TaNbW2S2O6 (space group Cm) / PET-MAD-S 1.6 (machine-learned potential) / maximum phonon frequency at Γ (simulation cell): 762.5 cm^-1
orthorhombic ScHO$_2$ (space group Cmc2$_1$), nanosheet, 1 layer / rev-vdW-DF2 / ionization potential: 5.35 eV
hcp Pd (space group P63/mmc), (10-10) surface, 18.8 Å film / PW91 / D(E) averaged from about 0.2 eV below to about 0.2 eV above E$_F$: 2.205 states/eV per atom
monoclinic ordered Ga$_{0.8}$Al$_{0.2}$P$_{0.4}$As$_{0.6}$ (space group Cm) / LDA (remark: doubtful: it includes the strain energy of another functional's geometry) / formation energy per atom: -0.37 eV atom⁻¹
hcp cadmium metal (space group P6$_3$/mmc), substitutional Sn dopant (SnCd), under +2% of biaxial strain in the (0001) plane, 1 in 36 / PBEsol (remark: doubtful: it includes the strain energy of another functional's geometry) / substitution energy E$_{sub}$: 0.48 eV
TiTaSi4 (space group P21/m), (010) surface, 3.6 Å film / rSCAN (remark: doubtful: it includes the strain energy of another functional's geometry) / surface energy: 1.64 J/m^2
SnSiO4 (space group P-421m), (100) surface, 6.8 Å film / PBE / CBM depth below vacuum: 5.69 eV
tetragonal ordered LiMg$_{0.5}$Hg$_{0.5}$ (space group P4/mmm) / AM05 / D(E) averaged from about 0.4 eV below to about 0.4 eV above E$_F$: 0.366 states/eV per atom / G$_H$: 19.90 GPa / Young's modulus (Voigt–Reuss–Hill average): 49.50 GPa / Poisson's ratio (Voigt–Reuss–Hill average): 0.244 / polycrystalline longitudinal sound velocity: 3.317 km/s / aggregate shear-wave velocity V$_S$: 1.931 km/s
(1 1 0) tetragonal LaIr$_2$As$_2$ surface (space group P4/nmm), 8.7 Å film / PBE / workfunction: 3.96 eV
Mg2SnSiO6 (space group R3) / r²SCAN (remark: doubtful) / reciprocal of the direction-averaged inverse hole effective mass: 2.109 mₑ
(11$\bar{2}$0) rhombohedral sodium ferrite surface (space group R$\bar{3}$m), 5.7 Å film / r²SCAN (remark: doubtful: it includes the strain energy of another functional's geometry) / surface energy: 1.01 J/m^2
BaMn$_2$P$_2$, (101)-cut slab, about 7 Å thick, with Sb for the outermost P / PBE / calculated bandgap: 0.00 eV
triclinic Zr$_2$Ta$_5$C$_7$ (space group P$\bar{1}$), Hf replacing Ta (HfTa) (site 1 of 3), 1 in 10 / PBE (remark: doubtful: it includes the strain energy of another functional's geometry) / substitution energy E$_{sub}$: -0.85 eV
tetragonal Pb$_3$S$_2$Se (space group I4/mmm) / HSE06 / calculated bandgap: 0.69 eV
(11$\bar{2}$0) trigonal lanthanum yttrium oxide surface (space group P3m1), 3.8 Å film / HSE06@PBE / CBM depth below vacuum: 1.28 eV
orthorhombic PtMoO$_4$ (space group Cmmm), neutral antisite Mo on the Pt sublattice (MoPt), 24-atom cell / PBEsol / D(E) averaged from about 0.4 eV below to about 0.4 eV above E$_F$: 0.495 states/eV per atom
rhombohedral CaNiH$_3$ (space group R$\bar{3}$m), Mg replacing Ca (MgCa), 1 in 7 / PBEsol / substitution energy E$_{sub}$: 1.52 eV
(10$\bar{1}$0) NiAs-type nickel(II) telluride surface, 13.8 Å film / PBEsol / nearest-neighbor distance averaged over all atoms: 2.575 Å / separation of the film's two opposite outermost atomic planes: 12.42 Å / shortest nearest-neighbor distance: 2.525 Å
2H-MoS2 (space group P63/mmc), In substituting for Mo, under +1% of biaxial strain in the (0001) plane, 1 in 8 / PBE (remark: doubtful) / net spin magnetic moment per cell: 0.001 μ_B / maximum local spin moment: 0.000 μ_B
rhombohedral Li$_2$ZrTeO$_6$ (space group R3), neutral O vacancy (VO) (3-fold site), 40-atom cell / PBE0@PBE / calculated largest eigenvalue gap in the neighborhood of the Fermi level: 3.724 eV / calculated E$_{gap}$ (HOMO-LUMO): 3.724 eV; vs experiment: undoped Li2ZrTeO6 (R3): optical gap 4.06 eV (at an unstated temperature)
(10$\bar{1}$0) 2H-aluminum nitride surface, 10.8 Å film / PBE+D3 / ionization potential: 5.62 eV; vs experiment: AlN (P63mc): ionisation energy 9.5 eV (air-exposed epitaxial film, unchanged after sputter and anneal, synchrotron ARUPS)
orthorhombic TiIrO$_4$ (space group Cmmm), Cl replacing O (ClO) (next to 1 Ir and 2 Ti), 1 in 16 / MACE-MPA-0 (machine-learned potential) / substitution energy E$_{sub}$: 1.59 eV
orthorhombic boron nitride (space group Fmm2), nanosheet, 5 layers / HSE06@PBE / ionization potential: 6.48 eV
high-temperature clinoenstatite (MgSiO3) (space group C2/c) / LDA (remark: doubtful: it includes the strain energy of another functional's geometry) / formation energy per atom: -3.11 eV atom⁻¹; vs experiment: MgSiO3 (enstatite, Pbca): formation enthalpy -1545.6 kJ/mol (298.15 K)